{"compound": "tantalum tungsten carbide (Ta4WC5)", "space_group": "No. 139", "method": "r2SCAN meta-GGA", "lattice constant a [Å]": 3.143, "lattice constant c [Å]": 22.19, "density [g/cm³]": 14.66, "mean distance to the nearest neighbour [Å]": 2.209, "shortest distance between two atoms [Å]": 2.194}
{"compound": "Al3Ga5P6As2", "space_group": "No. 8", "method": "r2SCAN meta-GGA", "lattice constant a [Å]": 12.92, "lattice constant b [Å]": 3.900, "lattice constant c [Å]": 13.51}
{"compound": "Pd2Au2Bi", "space_group": "P4/mbm", "method": "r2SCAN meta-GGA", "lattice constant a [Å]": 7.246, "lattice constant c [Å]": 3.597, "density [g/cm³]": 14.35, "mean distance to the nearest neighbour [Å]": 2.778, "shortest distance between two atoms [Å]": 2.774}
{"compound": "Yb2Au2Pb intermetallic", "space_group": "No. 127", "system": "tin on the lead site, 1 in 6", "method": "r2SCAN meta-GGA", "lattice constant a [Å]": 7.979, "lattice constant c [Å]": 3.773, "mean distance from the doped site to its 14 nearest neighbours [Å]": 3.424, "change in volume per atom [%]": -0.493}
{"compound": "Zr4TiIn5 intermetallic", "space_group": "No. 123", "method": "r2SCAN meta-GGA", "lattice constant a [Å]": 3.113, "lattice constant c [Å]": 22.01}
{"compound": "alpha-AlNaH4", "method": "r2SCAN meta-GGA", "lattice constant a [Å]": 4.956, "lattice constant c [Å]": 11.04, "measured": "a = 5.024, c = 11.353 Å (scheelite type)"}
{"compound": "KCsCl2F2", "space_group": "No. 107", "method": "r2SCAN meta-GGA", "lattice constant a [Å]": 4.016, "lattice constant c [Å]": 19.17}
{"compound": "RaHN", "space_group": "No. 107", "method": "r2SCAN meta-GGA", "lattice constant a [Å]": 4.192, "lattice constant c [Å]": 6.557}
{"compound": "Y2AgSn", "space_group": "P4/mmm", "system": "Li substituting for Ag, 1 in 8", "method": "r2SCAN meta-GGA", "lattice constant a [Å]": 5.028, "lattice constant c [Å]": 4.018, "mean distance from the doped site to its 14 nearest neighbours [Å]": 3.414, "change in volume per atom [%]": 0.355}
{"compound": "cobalt zirconium silicide (Co2ZrSi2)", "space_group": "No. 139", "system": "vanadium on the zirconium site, 1 in 5", "method": "r2SCAN meta-GGA", "lattice constant a [Å]": 3.701, "lattice constant c [Å]": 9.596, "mean distance from the doped site to its 16 nearest neighbours [Å]": 2.940, "change in volume per atom [%]": -1.026}
{"compound": "calcium gold aluminum silicide (CaAu4Al8Si)", "space_group": "No. 99", "system": "silver on the gold site (site 4 of 4), 1 in 8", "method": "r2SCAN meta-GGA", "lattice constant a [Å]": 4.217, "lattice constant c [Å]": 14.61, "mean distance from the doped site to its 5 nearest neighbours [Å]": 2.600, "change in volume per atom [%]": 0.290}
{"compound": "barium strontium platinum germanide (BaSrPtGe)", "space_group": "No. 160", "method": "r2SCAN meta-GGA", "lattice constant a [Å]": 4.440, "lattice constant c [Å]": 25.62, "density [g/cm³]": 5.611, "mean distance to the nearest neighbour [Å]": 2.920, "shortest distance between two atoms [Å]": 2.564}
{"compound": "chalcopyrite InCuTe2", "system": "tantalum on the indium site, 1 in 8", "method": "r2SCAN meta-GGA", "lattice constant a [Å]": 6.228, "lattice constant c [Å]": 12.44, "mean distance from the doped site to its 4 nearest neighbours [Å]": 2.726, "change in volume per atom [%]": -0.553}
{"compound": "lanthanum cadmium oxide (La3CdO4)", "space_group": "No. 221", "system": "phosphorus on the oxygen site (next to 6 La), 6.25% P", "method": "r2SCAN meta-GGA", "lattice constant a [Å]": 5.194, "mean distance from the doped site to its 6 nearest neighbours [Å]": 2.710, "change in volume per atom [%]": 4.121}
{"compound": "In3BiTe2", "space_group": "I4/mmm", "method": "r2SCAN meta-GGA", "lattice constant a [Å]": 4.426, "lattice constant c [Å]": 18.63}
{"compound": "2H-SiC", "space_group": "No. 186", "system": "rhodium on the silicon site, 1 in 36", "method": "r2SCAN meta-GGA", "lattice constant a [Å]": 3.085, "lattice constant c [Å]": 5.053, "mean distance from the doped site to its 4 nearest neighbours [Å]": 2.018, "change in volume per atom [%]": 0.731}
{"compound": "hexagonal LiO", "space_group": "P63/mmc", "system": "Bi substituting for Li (site 2 of 2), 1 in 16", "method": "r2SCAN meta-GGA", "lattice constant a [Å]": 3.036, "lattice constant c [Å]": 8.856, "mean distance from the doped site to its 6 nearest neighbours [Å]": 2.141, "change in volume per atom [%]": 11.00}
{"compound": "yttrium iron carbide (YFeC)", "space_group": "No. 131", "method": "r2SCAN meta-GGA", "lattice constant a [Å]": 3.678, "lattice constant c [Å]": 6.972}
{"compound": "lutetium ruthenium oxide (Lu6RuO12)", "space_group": "No. 148", "method": "r2SCAN meta-GGA", "lattice constant a [Å]": 9.556, "lattice constant c [Å]": 9.090}
{"compound": "Ga8PAs6Sb", "space_group": "No. 8", "system": "germanium on the arsenic site (site 4 of 6), 16.7% Ge", "method": "r2SCAN meta-GGA", "lattice constant a [Å]": 26.61, "lattice constant b [Å]": 3.975, "lattice constant c [Å]": 7.041, "mean distance from the doped site to its 4 nearest neighbours [Å]": 2.458, "change in volume per atom [%]": 0.120}
{"compound": "BaAgBi", "space_group": "P4/nmm", "system": "Cd substituting for Ag, 1 in 8", "method": "r2SCAN meta-GGA", "lattice constant a [Å]": 5.108, "lattice constant c [Å]": 7.718, "mean distance from the doped site to its 4 nearest neighbours [Å]": 3.086, "change in volume per atom [%]": 1.048}
{"compound": "orthorhombic Al6Mn", "system": "bismuth on the aluminum site (site 2 of 3), 1 in 24", "method": "r2SCAN meta-GGA", "lattice constant a [Å]": 7.511, "lattice constant b [Å]": 6.518, "lattice constant c [Å]": 8.847, "mean distance from the doped site to its 11 nearest neighbours [Å]": 2.925, "change in volume per atom [%]": 3.520}
{"compound": "zinc molybdenum oxide (ZnMoO4)", "space_group": "No. 13", "system": "phosphorus on the zinc site, 1 in 4", "method": "HSE06 hybrid DFT", "lattice constant a [Å]": 4.699, "lattice constant b [Å]": 6.478, "lattice constant c [Å]": 4.825, "mean distance from the doped site to its 6 nearest neighbours [Å]": 1.999, "change in volume per atom [%]": 10.96}
{"compound": "Au2AgIn2Sn intermetallic", "space_group": "No. 115", "system": "lithium on the gold site, 1 in 8", "method": "r2SCAN meta-GGA", "lattice constant a [Å]": 4.650, "lattice constant c [Å]": 6.372, "mean distance from the doped site to its 8 nearest neighbours [Å]": 2.770, "change in volume per atom [%]": -0.877}
{"compound": "tin sulfide (SnS2)", "space_group": "No. 166", "system": "scandium on the tin site (site 2 of 2), 1 in 12", "method": "r2SCAN+D3(BJ)", "lattice constant a [Å]": 3.676, "lattice constant c [Å]": 52.31, "mean distance from the doped site to its 6 nearest neighbours [Å]": 2.570, "change in volume per atom [%]": -1.506}
{"compound": "cesium sodium lithium arsenide (Cs2Na3LiAs2)", "space_group": "No. 6", "system": "lead on the sodium site (next to 3 As, 1 Li and 2 Na), 1 in 12", "method": "r2SCAN meta-GGA", "lattice constant a [Å]": 6.899, "lattice constant b [Å]": 5.025, "lattice constant c [Å]": 7.566, "mean distance from the doped site to its 6 nearest neighbours [Å]": 3.064, "change in volume per atom [%]": 1.496}
{"compound": "hafnium zirconium nitride (Hf3Zr2N4)", "space_group": "No. 12", "system": "carbon on the nitrogen site (next to 5 Hf and 1 Zr), 25% C", "method": "r2SCAN meta-GGA", "lattice constant a [Å]": 10.77, "lattice constant b [Å]": 3.237, "lattice constant c [Å]": 7.930, "mean distance from the doped site to its 6 nearest neighbours [Å]": 2.278, "change in volume per atom [%]": 1.787}
{"compound": "rock-salt NbC", "system": "antimony on the niobium site, 1 in 16", "method": "r2SCAN meta-GGA", "lattice constant a [Å]": 4.506, "mean distance from the doped site to its 6 nearest neighbours [Å]": 2.265, "change in volume per atom [%]": 1.621}
{"compound": "yttrium tantalum nitride (YTaN2)", "space_group": "No. 62", "system": "lanthanum on the yttrium site, 1 in 8", "method": "r2SCAN meta-GGA", "lattice constant a [Å]": 5.683, "lattice constant b [Å]": 3.251, "lattice constant c [Å]": 11.02, "mean distance from the doped site to its 7 nearest neighbours [Å]": 2.543, "change in volume per atom [%]": 1.492}
{"compound": "Al2Ga4N5As", "space_group": "No. 156", "system": "oxygen on the nitrogen site (site 5 of 5), 1 in 15", "method": "r2SCAN meta-GGA", "lattice constant a [Å]": 3.288, "lattice constant c [Å]": 16.47, "mean distance from the doped site to its 4 nearest neighbours [Å]": 2.055, "change in volume per atom [%]": 1.123}
{"compound": "calcium platinum silicide (CaPtSi)", "space_group": "No. 198", "method": "r2SCAN meta-GGA", "lattice constant a [Å]": 6.344, "measured": "a = 6.32 Å"}
{"compound": "Ti6Rh7Al16 intermetallic", "space_group": "No. 225", "system": "cadmium on the aluminum site (9-fold site), 1 in 16", "method": "r2SCAN meta-GGA", "lattice constant a [Å]": 12.11, "mean distance from the doped site to its 9 nearest neighbours [Å]": 2.733, "change in volume per atom [%]": 1.569}